Computed values

We ran rVV10 on trigonal Nb₄Se₃S₅ [P3m1] and found that its volume is 21.0 Å³/atom. When trigonal LaTaN₂O [P3₂21] is calculated with AM05, the volume is 13.2 Å³/atom. We ran EAM (force field) on rhombohedral NiAu [R3̄m] and found that its volume is 14.3 Å³/atom. When hexagonal Sc₃Zn₄Si₂ [P6̄2m] is calculated with r2SCAN, the volume is 16.4 Å³/atom. When trigonal Ca₆IrO [P3̄1m] is calculated with LDA, the volume is 28.7 Å³/atom. When Ca3Ga3Si2TaO14 [P321] is calculated with r2SCAN, the volume is 12.4 Å³/atom. As measured, Ca3Ga3Si2TaO14 (P321) has a volume of 12.35 Å³/atom (diffraction). When CdInAsS [R3m] is calculated with PBEsol, the volume is 26.6 Å³/atom. When Cs2SrBe2F8 [R-3m] is calculated with SevenNet-0+D3(BJ) (machine-learned potential), the volume is 16.1 Å³/atom. We ran PBEsol on thiogallate-type CdAl₂Se₄ and found that its volume is 25.3 Å³/atom. Experiment gives CdAl2Se4 (I-4) a volume of 25.20 Å³/atom (diffraction). When Co5PtCu [I4mm] is calculated with CHGNet 0.3.0 (machine-learned potential), the volume is 11.8 Å³/atom. When tetragonal Mg₄LaGa₃ [P4/mmm] is calculated with r2SCAN, the volume is 22.5 Å³/atom. We ran optPBE-vdW on AgBi3As2Te2 [P-4m2] and found that its volume is 38.1 Å³/atom. We ran PBEsol on hexagonal SiO₂ [P6₃22] ([112̄0] axis strained uniaxially by -1.6%) and found that its volume is 15.7 Å³/atom. As measured, unstrained SiO2 (P3121) has a volume of 12.62 Å³/atom (diffraction). We ran rev-vdW-DF2 on hexagonal LaFCl₂ [P6₃/mmc] ((0001) biaxial strain, ε = +1.6%) and found that its volume is 24.5 Å³/atom. When monoclinic Ir₇Al₃ [C2/m] ((010) biaxial strain, ε = +1%) is calculated with PET-OMat-S (machine-learned potential), the volume is 14.4 Å³/atom. When hexagonal Hf₆PtAl₂ [P6̄2m] is calculated with SevenNet-l3i5 (machine-learned potential), the volume is 20.4 Å³/atom. When tetragonal AgZrNO [P4/mmm] (at a pressure of 10 GPa) is calculated with PET-OMAD-S (machine-learned potential), the volume is 11.4 Å³/atom. When triclinic Hf₁₂Te₃S [P1] ((001) biaxial strain, ε = +2.4%) is calculated with PBEsol, the volume is 21.3 Å³/atom. When rhombohedral Zr₇Cr₆ [R3̄m] is calculated with PBEsol, the volume is 16.6 Å³/atom. When monoclinic In₄GaAlAs₆ [Cm] is calculated with PET-MAD-S 1.6 (machine-learned potential), the volume is 26.5 Å³/atom. We ran PBEsol on cubic MgZr₃N₄ [Pm3̄m] and found that its volume is 11.5 Å³/atom. When tetragonal LiHg₂GaSe₄ [I4̄] is calculated with vdW-DF3-opt2, the volume is 26.2 Å³/atom. When tetragonal MgZr₄Co₅ [P4/mmm] is calculated with r2SCAN (remark: doubtful), the volume is 16.1 Å³/atom. When HfPdPtAl [F-43m] is calculated with MACE-MPA-0 (machine-learned potential), the volume is 16.6 Å³/atom. When monoclinic Mg₂Pb₅S₅Se₂ [Cm] is calculated with LDA, the volume is 23.8 Å³/atom. When wurtzite-stannite Cu₂CdSiS₄ (at a pressure of 7.5 GPa) is calculated with PBEsol, the volume is 17.4 Å³/atom. When Cu2CdSiS4 (Pmn21) at ambient pressure is measured, the volume is 19.24 Å³/atom (diffraction). When rhombohedral Mo₆Co₇ [R3̄m] is calculated with EAM (force field), the volume is 13.6 Å³/atom. As measured, it has a volume of 12.90 Å³/atom (diffraction). When trigonal Fe₆PtNi₂ [P3̄m1] is calculated with EAM (force field), the volume is 11.8 Å³/atom. We ran MACE-MPA-0+D3(BJ) (machine-learned potential) on rhombohedral COS [R3m] (at a pressure of 8 GPa) and found that its volume is 16.2 Å³/atom. We ran PET-OMat-S (machine-learned potential) on Nb2WMo4 [Fmm2] (at 4 GPa) and found that its volume is 16.2 Å³/atom. When trigonal HgTe [P3₂21] is calculated with HSE06, the volume is 33.4 Å³/atom. In experiments on HgTe (F-43m), the volume is 33.70 Å³/atom (diffraction). We ran PBEsol on Ni7Zn [Fm-3m] and found that its volume is 10.6 Å³/atom.